Simulation summary

formula	space group	system	observed	theory	remark	calculated smallest direct gap [eV]
InAl5Sb6(10-10)	P31m, #157	6.5 Å thick layer	-	PBE+D4	-	0.958
Mo3S4Se2	Cm, #8	sheet, 2 ML	-	PBE+D3(BJ)	-	1.316
La2O2Se(11-20)	P-3m1, #164	6.1 Å thick layer	-	PBE+D3(BJ)	-	2.041
GaCaGeH(11-20)	P3m1, #156	10.4 Å thick layer	-	LDA	-	0.685
α-quartz SiO2(0001)	P3_121, #152	11.0 Å thick layer	bulk SiO2 (P42/mnm): optical gap = 8.75 eV (single crystal, 290 K, optical absorption threshold)	PBE0@PBE	-	6.358
MgTa2O6	P42/mnm	(100) surface, 9.5 Å film	bulk MgTa2O6 (P42/mnm): band gap = 4.28 eV (absorption edge in optical transmission)	LDA	-	3.256
marcasite-type RuSb2(010)	-	13.3 Å thick layer	bulk RuSb2 (orthorhombic marcasite-type, Pnnm): smallest direct gap = 0.79 eV (single crystal, along c, infrared reflectivity)	HSEsol	doubtful: the step to a band edge, which was taken from another method's bands, may not hold here	0.755
Ge2N2O	Cmc21	(010) surface, 8.7 Å film	-	PBE0@PBE	-	3.695